Calculated properties

## Ca2Pt2In (C2/c)
r²SCAN results
volume: 22.6 Å³ per atom

## La2Cu6Al (P-3m1)
PET-OMat-S (machine-learned potential) results
volume: 17.7 Å³ per atom

## Ga3PAs2 (Pm)
PET-OMat-S (machine-learned potential) results
volume: 22.8 Å³ per atom

## PdCu (R-3m)
GGA-PBEsol results
volume: 13.1 Å³ per atom
experiment: PdCu (Pm-3m): volume 13.34 Å³/atom (diffraction)

## Au3TaSe3S (R3m)
PET-OMat-S (machine-learned potential) results
volume: 29.2 Å³ per atom

## Mg6ZnHgSe6Te2 (Cm)
PET-OMAD-S (machine-learned potential) results
volume: 27.5 Å³ per atom

## Sr2IrGe (Amm2)
r²SCAN results
volume: 28.1 Å³ per atom

## HfTiSi2O8 (Imm2)
SCAN results
volume: 9.6 Å³ per atom

## LuVO3 perovskite
r²SCAN results
volume: 10.9 Å³ per atom

## AsTe (Fm-3m)
optB88-vdW results
volume: 26.5 Å³ per atom

## Ca2Ge3O8 (C2/m)
rigid-ion Morse (force field) results
volume: 11.8 Å³ per atom

## BaSrCa2Sb2O (Imm2)
MACE-MPA-0 (machine-learned potential) results
volume: 30.0 Å³ per atom

## HfAg (P4/nmm)
rev-vdW-DF2 results
volume: 19.4 Å³ per atom

## AgInTeSe (I212121)
MN15 results
volume: 30.4 Å³ per atom

## ordered Ba0.5Sr0.5CaCuN (Amm2)
r²SCAN results
volume: 22.5 Å³ per atom

## ordered Bi2S0.5Te2Se0.5 (Cm)
PET-MAD-S 1.6+D3(BJ) (machine-learned potential) results
volume: 32.3 Å³ per atom

## Ba3Ru2O8 (R-3m)
r²SCAN results
volume: 16.5 Å³ per atom

## Hf2Sn (I4/mcm)
GGA-PBEsol results
volume: 21.5 Å³ per atom

## V4CoOs3 (Im-3m)
LDA results
volume: 12.7 Å³ per atom

## ordered Sn0.5Si0.25Ge0.25 (P6_3mc)
r²SCAN results
volume: 27.9 Å³ per atom

## Au2GaSb (I-42d)
GGA-PBEsol results
volume: 21.3 Å³ per atom

## W3Mo2Ni (Amm2)
EAM (force field) results
volume: 15.3 Å³ per atom

## LaY5As6 (C2/m)
PET-MAD-S 1.6 (machine-learned potential) results
volume: 25.4 Å³ per atom

## Ta6CrGa (Pm-3)
r²SCAN results
volume: 17.1 Å³ per atom